Simulation summary

Compound & Space group & System & Method & Remark & Result & observed \\
\hline
NbSnS₂Se₂ & P6̄m2, #187 & P = 1 GPa & rVV10 & without LO-TO splitting & maximum zone-center phonon frequency (no LO-TO splitting) 349 cm-1 & - \\
LaIn₂O₄I & P4/mmm, #123 & - & HSE06 hybrid DFT & - & calculated minimum direct band gap 1.167 eV; direction-averaged hole mass mh (harmonic mean) 0.716 m₀ & - \\
InRh₂NiC & P4/mmm, #123 & - & HSE06 hybrid DFT & - & wavenumber of the lowest-lying optical phonon at the Brillouin zone centre (negative if imaginary) 119.4 cm-1 & - \\
CsNbO₃ & R3m, #160 & fixed TlNbO₃ cell & HSE12 & - & calculated minimum direct band gap 4.975 eV & - \\
ZrGe5Ta2C2 & I4/mmm & - & r2SCAN+SOC & doubtful: the cell and its end members may not have kept one structure & energy of mixing ΔE_mix (reference states: Zr₃TaC and Ge₃TaC, both in space group Pm3̄m) -148.0 meV/atom & - \\
Ba₂ScTaO₆ & C2/m, #12 & - & DFT (PBEsol) & - & shear modulus (VRH average) 100.1 GPa; aggregate Young's modulus Y (VRH) 249.3 GPa; VRH Poisson's ratio 0.245; isotropic aggregate VP 6.422 km s⁻¹; transverse wave speed cT in a polycrystalline solid 3.732 km s⁻¹ & - \\
CsTiO₆Br & P312, #149 & - & DFT-LDA & doubtful: it includes the strain energy of another functional's geometry & E_form -1.50 eV atom⁻¹ & - \\
YTiNO2 & I212121 & - & MACE-MPA-0 (machine-learned potential) & - & V/N 11.9 Å³ per atom & - \\
NaCl-type MgTe & - & - & GW (G0W0@r2SCAN) & - & calculated minimum direct band gap 3.437 eV & MgTe (F-43m): band gap = 3.6 eV \\
SnSi₅ & P3m1, #156 & - & PET-OMAD-S (machine-learned potential) & - & V/N 22.1 Å³ per atom & - \\
B4 MgSe & - & +2.25% [11̄00] uniaxial strain & r2SCAN meta-GGA & - & a-axis length 4.278 Å; c-axis length 6.761 Å; D_calc 3.252 g/cm³; mean nearest-neighbour distance 2.575 Å; shortest Mg–neighbor distance in the first coordination shell 2.575 Å; maximum first-shell bond length around magnesium 2.586 Å & unstrained MgSe (cubic): density = 4.2 g/cm³; unstrained MgSe (hexagonal, P63mc): a = 4.145, c = 6.723 Å \\
In3Al2PSb4 & R3m & - & GAM & - & wavenumber of the lowest-lying optical phonon at the Brillouin zone centre (negative if imaginary) 30.35 cm-1 & - \\